First-principles data

Crystal; Symmetry; Theory; Mean atomic volume [A^3/atom]; expt.
beta-PbO2; P42/mnm; r²SCAN; 14.1; volume 13.88 Å³/atom (diffraction)